First-principles data

formula	symmetry	system	functional	result	experiment
LuZrPd2Sb2	P-3m1	-	DFT-PBEsol	mean density of states in a window of roughly ±0.2 eV centred on EF 0.555 states/eV per atom; modulus of rigidity (Hill average) 39.16 GPa; isotropic Young's modulus in the Voigt–Reuss–Hill (VRH) scheme 105.0 GPa; single-crystal elastic constant C11 201.1 GPa; single-crystal elastic constant C12 100.4 GPa; single-crystal elastic constant C13 81.90 GPa	-
MnP-type nickel monosilicide	Pnma, no. 62	-3% uniaxial deformation along [001]	DFT-r2SCAN	V/N 11.8 A^3/atom	unstrained NiSi (Pnma): volume = 12.10 Å³/atom (diffraction)
RhAu	Fddd	-	DFT-PBEsol	mean density of states in a window of roughly ±0.4 eV centred on EF 1.260 states/eV per atom; spin polarization ratio near the Fermi energy -6.26 %; largest local spin magnetic moment μ_spin 0.741 Bohr magnetons	-
Ca2Al2S2Se3	P-3m1, no. 164	-	rVV10	electron effective mass 0.19 m_0	-